Computed values

(100) tetragonal ordered Hf0.5Zr0.5TiAs surface [I4mm, tetragonal], 3.7 Å film; HISS; calculated band gap E_g 0.00 eV
(100) tetragonal Ti4TaN4 surface [I4/m, tetragonal], 10.0 Å film; HISS; calculated band gap E_g 0.00 eV
MgNi5, (010) film, about 11 Å thick, with Pd for the outermost Ni; HSE06; calculated band gap E_g 0.00 eV
(010) monoclinic ordered In0.25Ga0.25Al0.5N surface [C2/m, monoclinic], 7.5 Å film; PBEsol; calculated band gap E_g 0.00 eV
LaAu2, (110) film, about 8 Å thick, with Ag for the outermost Au; BEEF-vdW; calculated band gap E_g 0.00 eV
PH4Br [P4/nmm], sheet, 2 layers; HSE06+D3; calculated band gap E_g 4.73 eV
tetragonal SrRuGa [P4/nmm, tetragonal]; HSEsol; calculated band gap E_g 0.00 eV
(010) monoclinic InGa2P2Sb surface [Cm, monoclinic], 6.2 Å film; HSE06; calculated band gap E_g 0.96 eV
(110) tetragonal VPd2Ag surface [P4/mmm, tetragonal], 5.9 Å film; HSE06; calculated band gap E_g 0.00 eV
(010) monoclinic Cd2P3I surface [C2/c, monoclinic], 13.9 Å film; HSEsol; calculated band gap E_g 0.86 eV [lab value: bulk Cd2P3I (C2/c): band gap = 1.74 eV (powder)]
monoclinic Be4SiC3N8 [C2, monoclinic]; HSE06; calculated band gap E_g 5.06 eV
rhombohedral Cu3AgAl4O8 [R-3m, rhombohedral]; r2SCAN; calculated band gap E_g 2.04 eV